DFT results

1. ordered Ga₀.₄Al₀.₆N (space group Imm2): PBEsol+D3 (remark: doubtful) conduction-band effective mass 0.25 m0
2. Ni₅Zn₂As (space group I4/mmm), (100) surface, 9.0 Å film: DFT-r2SCAN WF 4.66 eV
3. NbRuCo, (11-20) film, about 8 Å thick, with Cu for the outermost Co: DFT-r2SCAN WF 4.94 eV
4. YbPt₂B (space group P6₂22): DFT-r2SCAN unit cell dimension a 5.389 Å, c-axis length 7.664 Å; vs lab value: a = 5.249, c = 7.874 Å (hexagonal CePt2B-type, powder X-ray diffraction)
5. HfTi₄Al₂C₃ (space group R3m), substitutional Zr on the Hf site (Zr(Hf)), 1 in 4: DFT-r2SCAN unit cell dimension a 3.111 Å, c-axis length 49.07 Å, average nearest-neighbor distance at the 3-coordinate dopant site 2.261 Å, change in cell volume per atom 0.280 %
6. MgIn2GeN4 (space group I-42m), Cu substituting for Mg, 1 in 5: DFT (LDA) (remark: doubtful: the run may have ended in a false, metastable or unconverged electronic or spin state) total spin moment ms of the cell 0.000 μ_B, largest single-site spin moment (m_max) 0.000 μ_B
7. WMoIrAg (space group Pmm2), (010) surface, 20.2 Å film: v2-sregTM DOS within ~0.2 eV of EF 0.770 states/eV per atom
8. CrCo₂Zn₂ (space group I4/mmm), neutral Co antisite on the Cr site (Co(Cr)), 25-atom cell: BLYP DOS within ~0.4 eV of EF 0.818 states/eV per atom